Q: What does HISS give for Bi₂CaO₄ in C2/m?
A: The calculated Eg is 3.34 eV.

Task: estimate the r2SCAN+D3(BJ) result for As₄MgSi₂Zn in Pc.
Answer: calculated Eg 1.48 eV

Task: estimate the HSE result for Au₃Hf₂ in P4/nmm.
Answer: calculated Eg 0.00 eV

Task: estimate the MS0 result for AuCuY₂ in Fm3̄m (with the lattice vectors of Y₂CuGa).
Answer: calculated Eg 0.00 eV

Task: estimate the HSE06+D3(BJ) result for HfSeTe in P3m1 (+3.6% [112̄0] uniaxial strain, lateral dimensions fixed).
Answer: calculated Eg 0.00 eV

Q: What does DD-PBE0 give for AlGaN₃Sc in I4mm (at p = 5 GPa)?
A: The calculated Eg is 1.49 eV.

Q: What does HSE give for N₂SrZr in R3̄m (+3.6% isotropic strain within the (0001) plane)?
A: The calculated Eg is 1.30 eV.

Task: estimate the DD-r2SCANH result for tetragonal AgGaS₂.
Answer: calculated Eg 2.63 eV
As measured, it has a band gap of 2.63 eV (chalcopyrite, direct).

Task: estimate the CAM-B3LYP result for AgAl₂CuTe₄ in I4̄ (+3% isotropic strain within the (100) plane).
Answer: calculated Eg 4.29 eV

Task: estimate the HSE result for Al₂Ga₃N₅ in I4̄m2.
Answer: calculated Eg 3.79 eV
Measurements on Al0.4Ga0.6N (alloy, wurtzite, P63mc) find a band gap of 4.22 eV (film, 295 K, optical transmission).

Q: What does r²SCAN give for BaN₂Si in I4̄2d (+2.4% biaxial strain in (110), no Poisson relaxation)?
A: The calculated Eg is 2.50 eV.
Experimentally, unstrained BaN2Si (Cmce) has an optical gap of 4.1 eV (roughly, at an unstated temperature).

Q: What does GGA-PBEsol give for InGa4PAs4 in R3m (-0.75% biaxial strain in the (0001) plane) (remark: doubtful: the gap is so narrow that the bands may be crossed or inverted)?
A: The calculated Eg is 0.07 eV.